Simulation summary

## cubic Pb2CdSeO6 (Fm-3m)
DFT (PBEsol) results
average volume per atom: 12.9 Å³ per atom

## rhombohedral osmium(VI) fluoride (OsF6) (R-3)
r2SCAN+D3(BJ) results
average volume per atom: 13.6 Å³ per atom
lab value: OsF6 (Pnma): volume = 14.16 Å³/atom (diffraction)

## monoclinic C6H4S4 (P21/c), at 3 GPa
HSE06+D3(BJ) results
average volume per atom: 11.6 Å³ per atom
lab value: C6H4S4 (P21/c) at ambient pressure: volume = 13.96 Å³/atom (150 K, diffraction)

## cubic zirconium dodecaboride (ZrB12) (Fm-3m)
DFT (PBEsol) results
average volume per atom: 7.7 Å³ per atom
lab value: volume = 7.82 Å³/atom (293 K, diffraction)